DFT results

formula; experiment; method; density of states within about 0.2 eV of the Fermi level [states/eV per atom]; mean Fermi velocity [10⁵ m/s]; spin polarisation near the Fermi level [%]; largest spin moment on one atom [μB]; Drude plasma energy (mean over directions) [eV]; resistivity times mean free path, ρλ (mean over directions) [10⁻¹⁶ Ω m²]
fcc nickel; "ordered moment = 0.6 μB (fcc, for Ni, 0 K, neutron diffraction), plasma energy = 4.9 eV; Ni (Fm-3m): product of resistivity and mean free path = 18.3 10⁻¹⁶ Ω m² (film, 295 K, by Fuchs' model, Fuchs-Sondheimer fit of resistivity against thickness)"; r2SCAN; 1.292; 3.390; -77.93; 0.777; 7.652; 4.571